Compound  Symmetry  Case  Functional  Volume [Å³/atom]  experiment
Cu₂NCl  C2  -  LDA  14  -
CuInW2O8  C2/c  -0.5% biaxial strain in the (001) plane  AM05  12  unstrained CuInW2O8 (C2/c): volume = 11.68 Å³/atom (diffraction)
CsPbI3  Pnma  -  PET-OMAD-S+D3(BJ) (machine-learned potential)  40  volume = 47.46 Å³/atom (295 K, diffraction)
Zn₃S₂Se  P3m1  pressure: 4 GPa  PBE  20  -
O1-NiO₂  P3̄m1  -0.75% biaxial strain parallel to (0001)  LDA  9  -
ordered In₀.₅Ga₁.₅NAs  Pm  ε_[010] = +1%, uniaxial  r2SCAN  18  -
NiHgAsBr  P3m1  -  PBEsol  22  -
InGaAl₄N₆  Cm  ε_[010] = -2.25%, uniaxial  PBEsol  11  -
ordered Ti₀.₅Hf₀.₅Si  Pmmm  -  PW91  16  -
MoSnS₄  Cmmm  -  MACE-MPA-0 (machine-learned potential)  22  -
AsTaO₄  Cmmm  -  PBE  12  -
B2 ScAg  -  -  LDA  19  volume = 19.86 Å³/atom (diffraction)